Compound	Space group	System	Functional	Remark	Result	measured
CdZnW2O8	P2	+1.2% uniaxial strain along [100]	PET-MAD-S 1.6 (machine-learned potential)	-	average volume per atom 12 A^3/atom	-
CaSrPt₂O₆	P6̄m2, #187	-	PBEsol	-	formation energy per atom -1.5 eV per atom	-
NaLiSn₄O₆	P3̄m1, #164	lattice parameters set to NaLiTi₄O₆ values	PBE	doubtful	DOS within ~0.4 eV of E_F 0.277 states/eV per atom	-
ordered CuTe₀.₅Se₀.₅	P6̄m2, #187	(0001) biaxial strain, ε = -1%	PBE	-	lattice strain perpendicular to the (0001) planes 1.406 %	-
rutile SnO₂	-	(001) biaxial strain, ε = +2%	PBEsol	-	cell parameter a 4.869 Å; length of lattice vector c 3.175 Å; D_calc 6.652 g/cc; avg. NN distance r_NN 2.072 Å; shortest O–neighbor distance in the first coordination shell 2.072 Å; maximum first-shell O–neighbour separation r_max 2.110 Å	unstrained SnO2 (P42/mnm): a = 4.72, c = 3.18 Å (powder, room-temperature XRD); unstrained SnO2 (cassiterite, P42/mnm): density 6.95 g/cm³ (single crystal)
ordered W₀.₇₅Mo₀.₂₅O₃	Pmm2, #25	(001) biaxial strain, ε = -0.8%	WC	-	average volume per atom 14 A^3/atom	-
high tridymite (SiO₂)	-	+1.5% [11̄00]/[112̄0] shear strain	PBEsol	-	avg. NN distance r_NN 1.609 Å; shortest O–neighbor distance in the first coordination shell 1.608 Å; maximum first-shell O–neighbour separation r_max 1.612 Å	-
LiLaRu2O6	P4/mmm	at 20 GPa	PBE	-	calculated bandgap 0.0 eV	-
KBiO₂	P4mm, #99	-	r²SCAN+D4	-	formation energy per atom -1.3 eV per atom	-
ordered HgSe₀.₅Te₀.₅	P3m1, #156	uniaxially strained by -2.4% along [112̄0]	LDA	-	average volume per atom 31 A^3/atom	-
ordered In₀.₂₅Ga₀.₇₅P	R3m, #160	(0001) biaxial strain, ε = +1.5%	PET-OMAD-S (machine-learned potential)	-	average volume per atom 22 A^3/atom	-
BaLaAu10	Pmmm	-	AM05	-	DOS within ~0.4 eV of E_F 0.427 states/eV per atom	-
CoNiB₂	P4/mmm, #123	-	PBE	-	average volume per atom 8 A^3/atom	-
rock-salt BiSe	-	at 2 GPa	PET-OMat-S (machine-learned potential)	-	average volume per atom 28 A^3/atom	BiSe (Fm-3m) at ambient pressure: volume 26.87 Å³/atom (diffraction)
RuNiAl₂	P4/mmm, #123	-	LDA	-	total density of states (TDOS) at E_F 0.340 states/eV per atom; ⟨v_F⟩ 5.485 10⁵ m/s	-
α-Zr	-	-	rSCAN	-	average volume per atom 23 A^3/atom	volume 23.28 Å³/atom (diffraction)
L10 PtZn	-	-3.6% (001) biaxial strain, out-of-plane dimension fixed	PW91	-	DOS within ~0.2 eV of E_F 0.223 states/eV per atom; ⟨v_F⟩ 11.72 10⁵ m/s	-
LaNiAl₂	Cmmm, #65	-	PBEsol	without LO-TO splitting	ω_max(Γ) 357 cm-1	-
SbGa₂AlN₄	P4̄2m, #111	-	PBEsol	-	DOS within ~0.2 eV of E_F 0.272 states/eV per atom	-
CSi2O6	C2	-	LAK	-	CBM effective mass 0.50 m_0	-
Na₂MnSiO₅	P4/nmm, #129	-	PBE+U	-	largest local spin magnetic moment μ_spin 3.010 μB	-
wurtzite AlSb	-	-	GW (G0W0@PBE)	-	calculated bandgap 1.6 eV	AlSb (sphalerite, F-43m): band gap 1.6 eV (298 K)
Zr₂Mo₅CrN₈	P2/m, #10	at 3 GPa	r2SCAN	-	cell parameter a 4.970 Å; b-axis length 2.905 Å; length of lattice vector c 11.33 Å; D_calc 8.392 g/cc; avg. NN distance r_NN 2.143 Å; shortest N–neighbor distance in the first coordination shell 2.064 Å	-
2H-WSe₂	P6₃/mmc, #194	(0001) biaxial strain, ε = -1.2%	PBE+D3(BJ)	-	average volume per atom 19 A^3/atom	unstrained WSe2 (P63/mmc): volume 20.26 Å³/atom (diffraction)
LaAgO₃	R3̄c, #167	initially R3c	revPBE	-	formation energy per atom -1.6 eV per atom	-
ordered SnSe₀.₇₅S₁.₂₅	Cm, #8	(001) biaxial strain, ε = +1.5%	PBE+D3(BJ)	-	average volume per atom 24 A^3/atom	-
TiSiO₄	Cmmm, #65	under uniaxial strain of +2.4% in the [100] direction, other dimensions fixed	HSE06	-	calculated smallest valence-to-conduction band gap at the same k-point 2.673 eV	-
KMo2AgC2	P-6m2	-	revTPSS	-	calculated bandgap 0.0 eV	-
ordered Sc₀.₅Ga₀.₅N	R3̄m, #166	-	PET-OMAD-S (machine-learned potential)	-	energy relative to the ordered P4/mmm structure -58.90 meV atom⁻¹	-
Rb₃CsCl₃I	Pm3̄m, #221	uniaxially strained by -2% along [110]	SevenNet-l3i5 (machine-learned potential)	-	average volume per atom 43 A^3/atom	-
MnCoS₂	R3̄m, #166	uniaxially strained by -2% along [0001]	PBEsol	-	net magnetic moment μ 1.1 μB/atom	-
ordered W₀.₅Mo₀.₅Al₅	P312, #149	(101̄0) biaxial strain, ε = +2%	EAM (force field)	-	strain energy E_s 3.957 meV atom⁻¹; half-trace of the in-plane stress tensor (compression negative) 1.792 GPa	-